Cd₃Se₂Te (P3m1, trigonal), (0001) in-plane biaxial strain of +3% / LDA / atomic volume: 30.4 A^3/atom
CdPbSi (P6₃/mmc, hexagonal) / r²SCAN / atomic volume: 23.6 A^3/atom
CrAsO4 (Cmcm) / PET-OMat-S+D3(BJ) (machine-learned potential) (remark: not the ground state) / atomic volume: 11.5 A^3/atom
LiFeS₂ (C2/m, monoclinic), (001) in-plane biaxial strain of -1.5% / PET-OMat-S (machine-learned potential) / atomic volume: 13.9 A^3/atom
TaW (Cmmm, orthorhombic), (001) in-plane biaxial strain of +2.4% / rev-vdW-DF2 / atomic volume: 17.2 A^3/atom
ordered GaP₀.₅Sb₀.₅ (R3m, rhombohedral), under an applied pressure of 8 GPa / MACE-MPA-0 (machine-learned potential) / atomic volume: 22.6 A^3/atom
In₆GaSb₇ (R3m, rhombohedral) / PET-OMAD-S (machine-learned potential) / atomic volume: 33.8 A^3/atom
ZrGe₂SiO₈ (C2, monoclinic) / GGA-PBE / atomic volume: 17.6 A^3/atom
cubic Laves phase Au₂Pb / PET-MAD-S 1.6 (machine-learned potential) / atomic volume: 21.8 A^3/atom [observed: volume = 20.75 Å³/atom (diffraction)]
WMo (Cmmm), +2.4% biaxial strain in the (100) plane / LDA / atomic volume: 15.7 A^3/atom
V₂CP MAX phase (P6₃/mmc, hexagonal) / r²SCAN / atomic volume: 11.0 A^3/atom
ordered WS₁.₅Se₀.₅ (P3̄m1, trigonal) / r2SCAN+D3(BJ) / atomic volume: 18.6 A^3/atom
Cd6SSe4Te (P3m1) / GGA-PBE / atomic volume: 30.1 A^3/atom
MnP-type PtGe (Pnma), +0.8% biaxial strain in the (001) plane / r²SCAN / atomic volume: 16.5 A^3/atom [observed: unstrained PtGe (Pnma): volume = 16.14 Å³/atom (diffraction)]
BaCo₂AsPO₈ (R3, rhombohedral) / GGA-PBE / atomic volume: 13.1 A^3/atom
w-boron nitride, +1% uniaxial strain parallel to [0001] / GGA-PBEsol / atomic volume: 5.9 A^3/atom [observed: unstrained BN (F-43m): volume = 5.91 Å³/atom (diffraction)]